First-principles data

* Ta$_{5}$WCo$_{4}$ in #123: DFT-PBEsol (remark: doubtful) density of states N(E) averaged over approximately E$_{F}$ ± 0.2 eV 1.065 states/eV per atom
* Ba3Zn2Sn4 in C2/m: DFT (r2SCAN) heat of formation -0.66 eV per atom
* Ni$_{4}$V$_{2}$Ge$_{5}$ in #72: PET-MAD-S 1.6 (machine-learned potential) volume 13.8 Å3/atom
* CoRh$_{3}$Sb$_{4}$P$_{4}$ in #1, with the lattice vectors of CoRh$_{3}$As$_{4}$P$_{4}$: hybrid DFT (HSE06) theoretical band-gap energy 0.58 eV
* C$_{6}$HBr$_{2}$N$_{3}$O$_{6}$ in #5: HSE06+D3 unit cell dimension a 10.26 Å, lattice parameter b 8.083 Å, cell length c 6.350 Å, mass density 2.365 g/cm3, ⟨d$_{NN}$⟩ 1.321 Å, angle between the a and c axes of the conventional cell 98.57 degrees; vs observed: a = 10.404, b = 8.095, c = 6.319 Å (296.2 K, X-ray diffraction, on the paper's own axes)
* Sc2Cu2Sn in P4/mbm: DFT (r2SCAN) volume 17.9 Å3/atom
* RaAs$_{2}$O$_{6}$ in #162, under uniaxial strain of +1.6% in the [1$\bar{1}$00] direction: HSE06+BSE lowest direct exciton binding energy 0.716 eV, index of refraction at 589 nm (excitons included) 1.945
* Ru$_{2}$Pt$_{4}$CoCu in #21: MACE-MPA-0 (machine-learned potential) heat of formation 0.04 eV per atom
* MnGa$_{2}$Al$_{6}$ in #189, under uniaxial strain of -2% in the [0001] direction: DFT (r2SCAN) average strain perpendicular to the loading direction 0.405 %
* Cd$_{5}$ZnSSe$_{5}$ in #156: evGW@r2SCAN theoretical minimum vertical band gap 1.773 eV
* ZrNbMo$_{2}$S$_{8}$ in #187: r2SCAN+D3(BJ) volume 19.3 Å3/atom
* Al$_{6}$AsP$_{5}$ in #8, under uniaxial strain of -2% in the [001] direction: GFN1-xTB (tight binding) volume 21.2 Å3/atom
* SnSb3 in I4/mmm: DFT-PBEsol bulk modulus B 62 GPa
* Sr$_{2}$AgMg in #11: PET-OMat-S (machine-learned potential) bulk modulus B 21 GPa
* TiCo$_{5}$Al$_{4}$ in #123: DFT (LDA) density of states N(E) averaged over approximately E$_{F}$ ± 0.2 eV 0.657 states/eV per atom, highest spin moment of any atom 0.000 μB
* Ag4InBi in F-43m: DFT-PBEsol bulk modulus B 87 GPa
* Tl$_{2}$Mn$_{3}$Se$_{4}$ in #69: DFT-PBEsol (remark: not the ground state) heat of formation -0.23 eV per atom
* Cu2SiSe3 in Cc: DFT-PBEsol (remark: doubtful: the gap is so narrow that the bands may be inverted) harmonic average of the effective mass of holes over crystal directions 0.158 m0
* Sr2IrO4 in P2/m: SCAN+rVV10 magnetic moment per atom 0.14 Bohr magnetons per atom; vs observed: Sr2IrO4 (I41/acd): saturation moment per atom = 0.0071 μB (polycrystal, 5 K, weak ferromagnet, value at 70 kOe, magnetometry)
* Zr$_{3}$Ga$_{3}$Al$_{2}$ in #47, under biaxial strain of +0.75% in the (100) plane: DFT (r2SCAN) volume 18.3 Å3/atom
* Ga$_{6}$P$_{4}$SbAs in #21: GFN1-xTB (tight binding) Debye temperature from elastic constants 314.5 K
* Ag$_{3}$InAl$_{2}$Se$_{6}$ in #82, pressure: 2 GPa: DFT (r2SCAN) harmonic average of the effective mass of holes over crystal directions 0.438 m0
* MnCO3 in P2/c, spins parallel: DFT (r2SCAN) magnetic moment per atom 1.00 Bohr magnetons per atom
* BaMnSb2 in P4/nmm: DFT (r2SCAN) theoretical band-gap energy 0.00 eV
* Sc$_{4}$ZrFe$_{5}$ in #123: vdW-DF-cx+SOC density of states N(E) averaged over approximately E$_{F}$ ± 0.2 eV 1.252 states/eV per atom, highest spin moment of any atom 0.954 μB, highest atom-resolved orbital moment m$_{L}$ in absolute value 0.060 μB
* MoCoGe in P63mc, at 6 GPa: PET-OMat-S (machine-learned potential) volume 13.3 Å3/atom
* W$_{2}$Mo$_{2}$CrN$_{5}$ in #156, under uniaxial strain of +0.75% in the [0001] direction: GAM density of states N(E) averaged over approximately E$_{F}$ ± 0.2 eV 0.721 states/eV per atom, strain energy 0.868 meV per atom, applied uniaxial stress (σ > 0 for tension) 4.165 GPa
* Y7LuC3N in R3m: DFT (r2SCAN) unit cell dimension a 7.149 Å, cell length c 18.05 Å, mass density 5.285 g/cm3, ⟨d$_{NN}$⟩ 2.446 Å, minimum distance from C to its nearest neighbors 2.417 Å, maximum first-shell C–neighbour separation r$_{max}$ 2.487 Å
* NpSO$_{5}$, two-dimensional crystal: DFT-PBEsol unit cell dimension a 4.272 Å, lattice parameter b 9.364 Å, ⟨d$_{NN}$⟩ 1.637 Å, geometric thickness (center to center of the outermost atoms) 3.257 Å, minimum distance from O to its nearest neighbors 1.550 Å, maximum first-shell O–neighbour separation r$_{max}$ 1.750 Å
* RhCuIn3 in I4mm: DFT (LDA) density of states N(E) averaged over approximately E$_{F}$ ± 0.2 eV 0.429 states/eV per atom
* VRuFePt in Pmmm: AM05 (remark: doubtful) density of states N(E) averaged over approximately E$_{F}$ ± 0.2 eV 0.895 states/eV per atom, mean Fermi speed 3.328 10⁵ m/s, spin polarization ratio near the Fermi energy -12.43 %, highest spin moment of any atom 2.391 μB
* AuIn$_{2}$ in #62, +2% (010) biaxial strain, out-of-plane dimension fixed: PET-MAD-S 1.6 (machine-learned potential) strain energy 6.270 meV per atom, average in-plane stress (tensile positive) 2.118 GPa